Task: estimate the r2SCAN result for LiMgPdSn-type TiFeCoAl.
Answer: volume per atom 11.9 Å³/atom

Task: estimate the r2SCAN result for mercury(II) arsenate [No. 14].
Answer: volume per atom 14.8 Å³/atom
In experiments on it, the volume is 14.58 Å³/atom (298 K, diffraction).

Q: What does r2SCAN give for Al2Si2O7 [No. 14]?
A: The volume per atom is 10.4 Å³/atom.

Task: estimate the r2SCAN result for Y4Pt3Ga [No. 25].
Answer: volume per atom 22.5 Å³/atom

Task: estimate the r2SCAN result for NaBiO2 [C2/c].
Answer: volume per atom 15.5 Å³/atom
Experimentally, it has a volume of 15.60 Å³/atom (diffraction).

Task: estimate the r2SCAN+rVV10 result for Sr3AsP2 [No. 189].
Answer: volume per atom 29.0 Å³/atom

Task: estimate the r2SCAN+U result for TlBa2FeO5 [No. 36].
Answer: volume per atom 16.4 Å³/atom

Task: estimate the r2SCAN result for CuGa5S8 [P-42m].
Answer: volume per atom 20.6 Å³/atom

Task: estimate the r2SCAN result for Sc2InN [No. 194].
Answer: volume per atom 17.2 Å³/atom

Task: estimate the r2SCAN+rVV10 result for KTa2Te4 [No. 25].
Answer: volume per atom 30.9 Å³/atom

Task: estimate the HSE06 result for NaSrInWO6 [F-43m].
Answer: volume per atom 13.0 Å³/atom

Task: estimate the HSE06 result for WSb14O24 [No. 1].
Answer: volume per atom 19.5 Å³/atom

Task: estimate the r2SCAN result for FeAl6 [No. 63].
Answer: volume per atom 14.7 Å³/atom

Task: estimate the r2SCAN+D4 result for AlGeSe3 [No. 162].
Answer: volume per atom 23.6 Å³/atom

Q: What does r2SCAN give for CoPdAs4 [No. 14]?
A: The volume per atom is 16.8 Å³/atom.

Task: estimate the HSE06 result for Si2BP [No. 33].
Answer: volume per atom 15.1 Å³/atom

Task: estimate the r2SCAN result for MnSb3 [No. 204].
Answer: volume per atom 27.9 Å³/atom

Q: What does r2SCANh give for ordered PbZr0.25Ti0.75O3 [No. 107]?
A: The volume per atom is 13.3 Å³/atom.

Q: What does r2SCAN give for NaZr3N4 [Pm-3m]?
A: The volume per atom is 11.9 Å³/atom.

Task: estimate the HSE06 result for langasite [No. 143].
Answer: volume per atom 12.8 Å³/atom

Task: estimate the r2SCAN result for pyroxene LiGe2VO6.
Answer: volume per atom 11.0 Å³/atom
In experiments on it, the volume is 11.04 Å³/atom (diffraction).

Task: estimate the r2SCAN+rVV10 result for Bi4Sb3S [No. 6].
Answer: volume per atom 31.2 Å³/atom

Task: estimate the r2SCAN result for Sc5MoN6 [No. 12].
Answer: volume per atom 11.1 Å³/atom

Task: estimate the r2SCAN result for MnFe2Ga3 [No. 123].
Answer: volume per atom 13.2 Å³/atom

Task: estimate the r2SCAN result for Zr2Co6C [No. 225].
Answer: volume per atom 11.6 Å³/atom

Task: estimate the r2SCAN result for HfTi2N [No. 12].
Answer: volume per atom 14.8 Å³/atom

Q: What does r2SCAN give for YTiP [I4/mmm]?
A: The volume per atom is 19.0 Å³/atom.

Task: estimate the r2SCAN result for Hf4InC2 [Cmcm].
Answer: volume per atom 16.6 Å³/atom

Q: What does r2SCAN give for CdSnF6 [No. 148]?
A: The volume per atom is 15.0 Å³/atom.
When CdSnF6 (R-3) is measured, the volume is 15.06 Å³/atom (diffraction).

Q: What does r2SCAN give for LiGd4CuO8 [Cmmm]?
A: The volume per atom is 12.7 Å³/atom.

Task: estimate the r2SCAN result for strontium orthostannate [No. 64].
Answer: volume per atom 14.9 Å³/atom

Task: estimate the r2SCAN result for Ca4NiO6 [R-3c].
Answer: volume per atom 12.0 Å³/atom